orthorhombic BaIn₄Ga₂ (No. 65) by r2SCAN → plasma energy 5.32 eV, root mean square (RMS) electron velocity on the Fermi surface 8.42 ×10⁵ m/s, ρ·λ 15.9 ×10⁻¹⁶ Ω m², ħω_p,min 4.91 eV, maximum Drude plasma frequency 5.74 eV, product of resistivity and electron mean free path along the most favourable axis 14.4 ×10⁻¹⁶ Ω m²
monoclinic LiB₂N₂H₁₁ (No. 14) by r²SCAN with spin–orbit coupling → hole-band spin splitting 0.00 meV, VB spin-splitting coefficient α 0.00 eV Å, conduction band spin-splitting energy 0.00 meV, CB spin-splitting coefficient α 0.00 eV Å
trigonal FePd₇Cu₄ (No. 164) by r2SCAN → shortest Cu–Cu bond length 2.48 Å, shortest Fe–Pd bond length 2.48 Å, shortest Pd–Cu bond length 2.55 Å
monoclinic Na₃Mg₂UTe₆ (No. 12) by r²SCAN+rVV10 → CBM effective mass 4.70 m₀
RuCuZn4 (C2/m) by r2SCAN → G 52.3 GPa, elastic modulus 140 GPa, Poisson's coefficient ν 0.34, density 8.93 g/cm³, hydrostatic bulk modulus 145 GPa, universal elastic anisotropy index 2.8
cubic Ca₂ZnSn (No. 225) by r2SCAN → G 30.7 GPa, elastic modulus 72.7 GPa, Poisson's coefficient ν 0.19, density 4.13 g/cm³, hydrostatic bulk modulus 38.5 GPa, universal elastic anisotropy index 0.15
orthorhombic TiTa₁₄Nb (No. 65) by r2SCAN → spectral width of the indefinite-permittivity range 0.00 eV, mean imaginary part of the interband dielectric function from 800 to 2500 nm 16
tetragonal HfGa₂ (No. 141) by r2SCAN → atomic volume 17.2 Å³/atom [experimental value: volume = 17.36 Å³/atom (diffraction)]